Calculated properties

| Compound | Space group | Theory | Bulk modulus B0 [GPa] | experimental value |
|---|---|---|---|---|
| Hf2Ti3RhSb3 | P63/mcm | PBEsol | 131 | - |
| Ta2OsIrSi2 | Pmc21 | r²SCAN | 280 | - |
| HfCoAs | F-43m | r²SCAN | 171 | - |
| DyCuIn | P-62m | r²SCAN | 85 | - |
| Cs4Hg3ZnIn2Al2Te12 | C2 | r²SCAN | 21 | - |
| V7SbO20 | P1 | r2SCAN+rVV10 | 57 | - |
| wolframite-type MnMoO4 | P2/c | r²SCAN | 130 | - |
| Si3C | P-4m2 | r2SCAN+rVV10 | 133 | - |
| SrBiFeTiO6 | R3 | r2SCAN+U | 139 | - |
| Pb3Hf2O9F2 | C2/c | r2SCAN+rVV10 | 103 | - |
| IrBe2 | Cmcm | r2SCAN+rVV10 | 222 | - |
| LuCuO3 | P-1 | r2SCAN+U+rVV10 | 164 | - |
| Mg3BiN | P63/mmc | r²SCAN | 78 | - |
| Gd7Mo7O30 | R-3 | r2SCAN+U | 146 | - |
| IrPS | Pmn21 | r²SCAN | 196 | - |
| K4PbGe3 | I-4 | r²SCAN | 16 | - |
| NH4Na2Tl3Be2InAlF14 | P1 | r2SCAN+rVV10 | 33 | - |
| theta-CuAl2 | - | LDA | 116 | bulk modulus 113.4 GPa (4.2 K, ultrasonic pulse-echo) |
| Y6MgNi2 | Immm | r²SCAN | 53 | - |
| Ca3Bi2O8 | I41/a | r²SCAN | 111 | - |
| LiThAgAs2 | P3m1 | r²SCAN | 72 | - |
| Ba2Hf2Ge3O12 | I41/acd | r²SCAN | 123 | - |
| BaLaCu2O6 | Fm-3m | r²SCAN | 169 | - |
| Ti3Po2O10 | P1 | r²SCAN | 85 | - |